Simulation summary

When unstrained Ag2CaGe2 (I4/mmm) is measured, the volume is 20.49 Å³/atom (diffraction). Calculations on Ag<sub>2</sub>CaGe<sub>2</sub> in I4/mmm (-2% uniaxial strain parallel to [110]) with PET-MAD-S 1.6 (machine-learned potential) yield a volume of 20.3 Å³/atom. Calculations on Rb<sub>4</sub>ClBr<sub>3</sub> in Pm-3m (-2.4% uniaxial strain parallel to [110]) with HSE06 yield a volume of 40.8 Å³/atom. With r²SCAN+D3(BJ)-ATM, we obtain for SnInAu<sub>2</sub> in R3m a volume of 22.8 Å³/atom. With PBEsol, we obtain for VAg<sub>3</sub>Te<sub>4</sub> in P-43m (+1% (110) biaxial strain) a volume of 31.2 Å³/atom.